Calculated properties

## monoclinic ZrLa<sub>2</sub>CaO<sub>6</sub> [P2<sub>1</sub>/c, #14]
r2SCANh results
formation energy: -3.7 eV/atom

## beta-GaSe [P6<sub>3</sub>/mmc, #194]
HSE06+D3 results
formation energy: -0.7 eV/atom
observed: GaSe (phase not stated): formation enthalpy = -158.99 kJ/mol (298 K)

## LuBiSe3 [R3m]
vdW-DF3-opt2 results
formation energy: -1.1 eV/atom

## tetragonal BeMgK<sub>4</sub>Si<sub>4</sub>O<sub>12</sub> [I-4, #82]
r2SCAN meta-GGA results
formation energy: -2.7 eV/atom

## monoclinic Cu<sub>2</sub>GeS<sub>3</sub>
HSEsol results
formation energy: -0.5 eV/atom
observed: formation enthalpy = -213.7 kJ/mol, or -0.3691 eV/atom (298 K, EMF with Cu4RbCl3I2 solid electrolyte)

## triclinic GaTeF<sub>7</sub> [P1, #1]
r2SCAN+rVV10 results
formation energy: -2.5 eV/atom

## tetragonal MoFeCl<sub>4</sub> [P-42c, #112]
r2SCAN+U+rVV10 results
formation energy: -1.0 eV/atom

## tetragonal U<sub>2</sub>SrSe<sub>4</sub> [I-42d, #122]
DFT (PBE) results
formation energy: -1.4 eV/atom

## monoclinic MnF<sub>3</sub> [P2<sub>1</sub>/c, #14]
r2SCAN+U results
formation energy: -2.8 eV/atom
observed: MnF3 (C2/c): formation enthalpy = -1071.1 kJ/mol (298 K)

## Fe2TiCl6 [C2/m]
r2SCAN+U+rVV10 results
formation energy: -1.4 eV/atom

## tetragonal La<sub>2</sub>SbAs<sub>2</sub> [P4/nmm, #129]
r2SCAN meta-GGA results
formation energy: -1.3 eV/atom

## cubic PtCa [F-43m, #216]
DFT (PBE) results
formation energy: -0.2 eV/atom